Simulation summary

hybrid DFT (HSE06) predicts that Rh$_3$Zn$_2$Sb (No. 164) has a single-crystal elastic constant C33 of 306.9 GPa, a single-crystal elastic constant C44 of 59.83 GPa, a Poisson's ratio ν$_H$ in the Hill approximation of 0.335, a longitudinal sound velocity v$_l$ (polycrystalline) of 5.144 km/s, a polycrystalline transverse sound velocity of 2.565 km/s and a Debye temperature Θ$_D$ from the average sound velocity of 351.8 K.
r²SCAN+D3(BJ) gives ZrSe3 (P21/m) (-3% biaxial strain in the (001) plane) (remark: without LO-TO splitting) a top zone-centre optical mode of 298 cm⁻¹. As measured, unstrained ZrSe3 (monoclinic quasi-1D ZrSe3, P21/m) has a highest zone-centre phonon of 300 cm⁻¹ (Raman scattering).
DFT (PBEsol) gives La$_2$AuSi (No. 38) a Poisson's ratio ν$_H$ in the Hill approximation of 0.330, a longitudinal sound velocity v$_l$ (polycrystalline) of 3.506 km/s, a polycrystalline transverse sound velocity of 1.768 km/s and a Debye temperature Θ$_D$ from the average sound velocity of 199.3 K.
DFT (r2SCAN) predicts that CsGeTlCl$_6$ (No. 149) has a lowest zone-centre optic mode frequency (negative when imaginary) of -34.14 cm⁻¹, an ε$_∞$ (isotropic average) of 3.026 and a directionally averaged long-wavelength refractive index of 1.740.
DFT (PBEsol) gives La$_2$Pd$_2$PSbO$_2$ (No. 99) a volume of 18.6 Å³ per atom.
SevenNet-l3i5 (machine-learned potential) predicts that Ti$_4$V$_2$C$_3$ (No. 157) has a ΔE$_f$ of -0.67 eV atom⁻¹.
DFT (PBEsol) gives Cs$_2$TaNbO$_6$ (No. 160) a volume of 14.5 Å³ per atom.
TASK gives SrCdSn2O6 (R3) a calculated VBM–CBM gap of 3.31 eV.
rVV10+SOC predicts that MnFe$_2$Co$_3$ (No. 10) has a magnetization M of 0.74 μB/atom.
DD-r²SCANH gives tetragonal potassium azide (No. 140) (-1% uniaxial strain along [100]) a calculated min. direct gap of 7.688 eV.
HSE06@PBE gives NaCl-type sodium bromide (+2% uniaxial strain along [110], other dimensions held) a calculated min. direct gap of 5.200 eV. Measurements on unstrained NaBr (NaCl structure, Fm-3m) find a band gap of 7.5 eV (approximate value).
r²SCAN0 gives ScAsSe3 (P21/m) a calculated VBM–CBM gap of 2.00 eV.
DFT (r2SCAN) predicts that KNa2SbSeS3 (Cm) has a hole effective mass m$_h$* harmonically averaged over directions of 1.611 m_e.
DFT (PBEsol) predicts that Fr$_2$Cu$_2$TiTe$_4$ (No. 21) has a Debye temperature Θ$_D$ from the average sound velocity of 165.8 K.
DFT (r2SCAN) gives LaNiSi2 (R-3m) a ρ$_{calc}$ of 5.779 g/cm³, an average distance from each atom to its closest neighbor of 2.536 Å, a lattice parameter a of 3.920 Å, a unit-cell parameter c of 16.44 Å and a mean distance d$_{avg}$ of the 20 nearest atoms from the La site of 3.506 Å.
MS-PBEl predicts that HfWSi2C4 (P3m1) has a ΔE$_f$ of 0.14 eV atom⁻¹.
hybrid DFT (HSE06) predicts that ordered AlAs$_{0.25}$Sb$_{0.75}$ (No. 156) has a calculated VBM–CBM gap of 0.87 eV.
revTPSS predicts that CaY$_2$Pt$_2$Au (No. 107) (remark: doubtful: it includes the strain energy of another functional's geometry) has a ΔH$_{mix}$ relative to CaY$_2$Au$_3$ (P4/mmm) and CaY$_2$Pt$_3$ (P4/mmm) of 6.003 meV per atom.
PBEsol+D3 gives Sr$_3$In$_4$O$_9$ (No. 155) a ΔE$_f$ of -2.21 eV atom⁻¹.
HISS+SOC predicts that Cu$_2$SnSb (No. 187) has a calculated VBM–CBM gap of 0.00 eV.
PBEsol+DMFT gives Sc$_3$TiBi$_2$P$_2$ (No. 156) a maximum long-time d-shell magnetic moment in the paramagnetic phase of 0.249 μ_B, a largest unscreened (instantaneous) d-shell local moment of 1.635 μ_B and a ratio of the quasiparticle effective mass to the band mass of 1.083.
DFT (PBEsol) predicts that NaInSe2 (I-42d) has a lowest zone-centre optic mode frequency (negative when imaginary) of 46.54 cm⁻¹, an ε$_∞$ (isotropic average) of 5.453 and a directionally averaged long-wavelength refractive index of 2.335.
DFT (PBEsol) predicts that Ti$_2$MoNi (No. 225) has a volume of 14.1 Å³ per atom.
DFT (PBEsol) gives ScNiC$_2$ (No. 38) a Poisson's ratio ν$_H$ in the Hill approximation of 0.262, a longitudinal sound velocity v$_l$ (polycrystalline) of 7.992 km/s, a polycrystalline transverse sound velocity of 4.537 km/s and a Debye temperature Θ$_D$ from the average sound velocity of 689.4 K.